Computed values

Within HSE06+D3, O4Ru [I-42m] is found to have a calculated E_g^dir of 4.012 eV.
Within RS-DDH, BaMgSe4Zr [P4/nbm] is found to have a calculated E_g^dir of 3.825 eV.
In the lab, LaNbO4 (monoclinic fergusonite, C2/c) shows a band gap of 4.35 eV (powder, UV-vis diffuse reflectance). LaNbO4 [P2_1/c] was studied in PBEsol0, where its calculated E_g^dir equals 4.266 eV.
Within LDA (VWN), BiI2O2Y [P4mm] (+3% (001) biaxial strain) is found to have a calculated E_g^dir of 1.792 eV.